Computed values

TiMo3S2Te6 [No. 156], 3 GPa | hybrid DFT (HSE06) | calculated energy band gap: 0.0 eV
cubic Mg2Ge, under biaxial strain of +2% in the (111) plane, other dimensions fixed | hybrid DFT (HSE06) | calculated energy band gap: 0.5 eV [experiment: unstrained Mg2Ge (antifluorite, Fm-3m): band gap = 0.54 eV (298 K)]
La2PbHfO6 [No. 146], with the lattice vectors of La2PbTiO6 | hybrid DFT (HSE06) | calculated energy band gap: 4.3 eV
SrPb2Te3 [No. 164] | OFR2 | calculated energy band gap: 1.4 eV
Mo3InO9 [No. 183], +1.2% uniaxial deformation along [0001] | PBEsol+DMFT | calculated energy band gap: 0.0 eV
ZrPd2In [P4/mmm] | HSE12s | calculated energy band gap: 0.0 eV [experiment: ZrPd2In (Heusler, Fm-3m): band gap = 0 eV (a metal, no gap)]
WSe2 [No. 187], +3.6% shear, axes [11-20] and [1-100] | DD-RSH-CAM | calculated energy band gap: 1.6 eV [experiment: unstrained WSe2 (2H, P63/mmc): band gap = 1.2 eV]
MnGe [No. 191], ferromagnetic | DFT (PBEsol) | calculated energy band gap: 0.0 eV [experiment: MnGe (P213): band gap = 0 eV (a metal, no gap)]
BaGa2HfO6 [No. 123] | mBJ | calculated energy band gap: 3.0 eV
YAlC [No. 63] | hybrid DFT (HSE06) | calculated energy band gap: 0.0 eV
LaEuAg2Cu2Ge4 [No. 21] | HSEsol | calculated energy band gap: 0.0 eV
C8H9NO [No. 2] | HISS | calculated energy band gap: 5.0 eV
Sr3SiO [Pnma], +4.5% shear strain between [010] and [001] | PBEsol0 | calculated energy band gap: 1.3 eV [experiment: unstrained Sr3SiO (Pnma): band gap = 0.84 eV (powder, diffuse reflectance)]
YbCo2Ga2 [No. 139] | DFT-LDA (remark: 4f levels left out) | calculated energy band gap: 0.0 eV
NbWRuNi5 [No. 25] | DFT-LDA | calculated energy band gap: 0.0 eV
Hf4CO [No. 109] | MS-B86bl | calculated energy band gap: 0.0 eV